Calculated properties

| formula | symmetry | case | theory | remark | result | experiment |
|---|---|---|---|---|---|---|
| SnS | I4/m | - | r²SCAN | - | mean high-frequency relative permittivity 7.434; isotropically averaged refractive index n(λ → ∞) 2.727 | SnS (Pnma): electronic permittivity 14 (single crystal, along c, 300 K, oscillator fit to polarised far-infrared reflectivity); SnS (orthorhombic): refractive index 3.6 (single crystal, infrared, extrapolated to zero wavelength, excluding lattice and free-carrier parts, infrared reflection) |
| Ba₃GaO₄F | I4/mcm | - | SevenNet-l3i5 (machine-learned potential) | without LO-TO splitting | maximum zone-center phonon frequency (no LO-TO splitting) 602 cm⁻¹ | - |
| ordered In₀.₂₅Ga₀.₇₅N | Pm | - | GGA-PBEsol | - | average volume per atom 12.3 Å³ per atom | - |
| Ga4SiO8 | C2/m | +4.5% biaxial strain in the (001) plane | HSE06 | - | calculated Eg^dir 3.890 eV | - |
| ZrNiCuSi₂ | I-4m2 | - | AM05 | - | average volume per atom 13.6 Å³ per atom | - |
| ZrTiAgIn | P4mm | - | GGA-PBEsol | without LO-TO splitting | maximum zone-center phonon frequency (no LO-TO splitting) 222 cm⁻¹ | - |
| Sc4Se3S | Pm-3m | - | GGA-PBEsol | without LO-TO splitting | maximum zone-center phonon frequency (no LO-TO splitting) 265 cm⁻¹ | - |
| CuSeO3 | P-1 | at 8 GPa | evGW0@r2SCAN | not the ground state | calculated band gap 3.03 eV | CuSeO3 (phase not stated) at ambient pressure: band gap 3.9 eV |
| NbSnS₂Se₂ | P-3m1 | biaxial ε∥ = +1.2%, (0001) plane | SG4 | - | electronic density of states near the Fermi level (within about 0.2 eV) 0.391 states/eV per atom | - |
| Zr₂MoRu | Fm-3m | - | GGA-PBEsol | - | electronic density of states near the Fermi level (within about 0.2 eV) 1.054 states/eV per atom; mean Fermi velocity ⟨vF⟩ 4.550 10⁵ m/s; GH 67.64 GPa; E_Hill 180.4 GPa; elastic constant C11 308.4 GPa; elastic constant C12 117.1 GPa | - |
| ordered In₀.₅Ga₀.₅BP₂ | Amm2 | - | HSE06 | without LO-TO splitting | maximum zone-center phonon frequency (no LO-TO splitting) 685 cm⁻¹ | - |
| CrAsSiO | P4/nmm | - | GGA-PBEsol | doubtful: the result may have an error that comes from the set-up or the analysis | largest single-site spin moment (m_max) 2.800 Bohr magnetons | - |
| Ca3Sn2PbTe6 | C2/m | -0.5% biaxial strain in the (001) plane | r²SCAN | - | strain energy 0.439 meV atom⁻¹; half-trace of the in-plane stress tensor (compression negative) -0.437 GPa | - |
| BaGeTeO₆ | P-6c2 | - | r2SCAN+D3(BJ)-ATM | without LO-TO splitting | maximum zone-center phonon frequency (no LO-TO splitting) 738 cm⁻¹ | - |
| IrB | P6₃/mmc | - | r²SCAN | - | phonon contribution to the basal-plane electrical resistivity at room temperature 8.368 micro-ohm cm; e-ph resistivity at room temperature (I ∥ c) 6.425 micro-ohm cm; dimensionless electron–phonon coupling λel-ph 0.180; electronic mean free path at room temperature 32.55 nm | - |
| WAlO₄ | Cmmm | biaxial ε∥ = +1.2%, (010) plane | MACE-MPA-0 (machine-learned potential) | doubtful: it relaxed to a cell whose proportions differ from the given one's by over 8%; without LO-TO splitting | maximum zone-center phonon frequency (no LO-TO splitting) 724 cm⁻¹ | - |
| Nb₃Te₂ | I4/mmm | (001) in-plane biaxial strain of +2%, no out-of-plane cell relaxation | HSE06+D3(BJ) | - | electronic density of states near the Fermi level (within about 0.2 eV) 0.420 states/eV per atom; half-trace of the in-plane stress tensor (compression negative) 6.824 GPa | - |
| NaGeCl3 | R3c | +2.25% biaxial strain in the (0001) plane | GAM | - | average volume per atom 31.1 Å³ per atom | - |
| Zr₃Ti₆CN₂ | C2/m | - | r²SCAN | without LO-TO splitting | maximum zone-center phonon frequency (no LO-TO splitting) 653 cm⁻¹ | - |
| CaCd₂Zn₂S₅ | R3m | - | HSE06 | - | formation energy per atom -1.05 eV per atom | - |
| BaTiP2O8 | P-3m1 | - | SevenNet-0+D3(BJ) (machine-learned potential) | without LO-TO splitting | maximum zone-center phonon frequency (no LO-TO splitting) 1139 cm⁻¹ | - |
| LaLuNb2O8 | Cm | +2% biaxial strain in the (001) plane, other dimensions held | r2SCAN+rVV10 | - | strain energy 10.39 meV atom⁻¹; half-trace of the in-plane stress tensor (compression negative) 5.940 GPa | - |
| RhB₂ | Pmmn | - | LDA | - | electronic density of states near the Fermi level (within about 0.2 eV) 0.458 states/eV per atom | - |
| NaMgAsO₄ | I-4 | - | PET-OMat-S+D3(BJ) (machine-learned potential) | without LO-TO splitting | maximum zone-center phonon frequency (no LO-TO splitting) 813 cm⁻¹ | - |